First-principles data

double perovskite LiLa2TaO6 was studied in DFT (PBEsol), where its enthalpy of formation equals -3.23 eV/atom.
Al substituting for Ga (site 1 of 3) in Lu2CoGa8 (space group P4/mmm) (12.5% Al) was studied in DFT (PBEsol), where its density of states N(E) averaged over approximately E_F ± 0.4 eV equals 0.347 states/eV per atom.
A neutral sulfur monovacancy in Mo1 S1 Se1 (space group P-6m2) (24 atoms per supercell) was studied in HSEsol, where its theoretical largest gap near E_F equals 0.482 eV and its theoretical E_LUMO − E_HOMO equals 0.482 eV. Experiment gives Mo1 S1 Se1 (P3m1) an optical gap of 1.68 eV (film, 1 layer, photoluminescence).
Within DFT (PBEsol), the (010) surface of marcasite-type RuTe2 (space group Pnnm) (6.4 Å film) (remark: doubtful: the gap is so narrow that the bands may be crossed or inverted) is found to have a theoretical energy band gap of 0.10 eV. In experiments on bulk RuTe2 (phase not stated), the band gap is 0.25 eV.
Within DFT (LDA), the (100) surface of Ga3As2P (space group I-4m2) (4.0 Å film) is found to have a CBM depth below vacuum of 3.95 eV.
Within HSE06@PBE, a nanosheet of aluminum trichloride (space group C2/m) (number of layers: 3) is found to have a theoretical energy band gap of 6.72 eV.
Within PBE+D3(BJ), the (100) surface of epsilon-Ag3Sn (space group Pmmn) (4.9 Å film) is found to have a theoretical energy band gap of 0.00 eV. In the lab, bulk Ag3Sn (Pmmn) shows a band gap of 0 eV (a metal, no gap).
ordered AuBr0.25Cl0.75 (space group Imm2) was studied in PBE+D3(BJ), where its average high-frequency dielectric constant equals 5.589 and its static refractive index n(0) averaged over directions equals 2.364.
Within DFT (PBE), a neutral native palladium interstitial in palladium ditelluride (space group P-3m1) (27 atoms per supercell) is found to have a density of states N(E) averaged over approximately E_F ± 0.4 eV of 0.474 states/eV per atom.
The (11-20) facet of As2 Ga1 In2 Sb1 (space group P3m1) (6.5 Å slab) was studied in DFT (PBEsol), where its VBM depth below vacuum equals 4.90 eV.
A nanosheet of ordered GaTe0.5Se0.5 was studied in revPBE, where its theoretical largest gap near E_F equals 1.673 eV and its theoretical E_LUMO − E_HOMO equals 1.673 eV.
The (001) facet of rutile germanium oxide (4.3 Å slab) was studied in DFT (r2SCAN), where its CBM depth below vacuum equals 6.06 eV.
Within DFT (PBEsol), Mn2FeCo3P3 (space group Amm2) is found to have an average distance from Fe to its 11 nearest neighbors of 2.520 Å.
Within DFT (LDA), gallium substituting for aluminum (next to 1 As and 3 P) in Al3 As1 P2 (space group Imm2) (1 of 15 replaced) is found to have a ΔE_sub of 0.39 eV.
Co6 Fe4 Mn5 Ni1 (space group Fmmm) was studied in PET-OMat-S (machine-learned potential), where its isotropic shear modulus μ (Hill approximation) equals 103.5 GPa, its Young's modulus (Voigt–Reuss–Hill average) equals 247.8 GPa, its highest phonon frequency at q = 0 for the cell used in the calculation equals 268.6 1/cm, its energy of mixing ΔE_mix (reference states: Fe2Co3Ni3 and Fe2Co3Mn3, both in space group Pmmm) equals 22.47 meV atom⁻¹, its Poisson's ratio (Voigt–Reuss–Hill average) equals 0.197 and its isotropic aggregate V_P equals 5.640 km s⁻¹.
Within DFT (r2SCAN), a neutral fluorine monovacancy in ReO3-type aluminum trifluoride (32-atom cell, F-rich growth conditions) is found to have a formation energy of 7.33 eV.
Within WC, the (10-10) surface of wurtzite MgTe (space group P63mc) (12.0 Å film) is found to have a VBM depth below vacuum of 5.85 eV.
Within PET-MAD-S 1.6 (machine-learned potential), Bi substituting for Mo (site 2 of 2) in NbWMo2S8 (space group P3m1) (1 in 6) (remark: doubtful: it includes the strain energy of another functional's geometry) is found to have a ΔE_sub of 5.44 eV.
The (110) surface of SiGeC2 (space group P4/mmm) (4.2 Å film) was studied in DFT (PBEsol), where its E_vac − E_F equals 4.65 eV.
ordered Na0.5Li0.5BaH3 (space group Fm-3m) was studied in DFT (PBE), where its lattice parameter a equals 8.249 Å.
A nanosheet of ordered Bi3SbSe3.5S2.5 was studied in DFT (r2SCAN) (remark: doubtful), where its VBM depth below vacuum equals 6.07 eV.
The (010) facet of α-lanthanum(III) sulfide (8.2 Å slab) was studied in DFT (LDA), where its surface energy σ equals 1.06 J m⁻².
Within rev-vdW-DF2, C1 Ge1 Si2 (space group P3m1) (remark: doubtful: it includes the strain energy of another functional's geometry) is found to have an enthalpy of formation of 0.40 eV/atom.
A neutral phosphorus monovacancy (next to 3 Al and 1 In) in CuPt-ordered In0.5Al0.5P (28 atoms per supercell) was studied in PBE+D3(BJ), where its M_tot per cell equals 1 Bohr magnetons and its largest atomic spin magnetic moment equals 0.050 Bohr magnetons.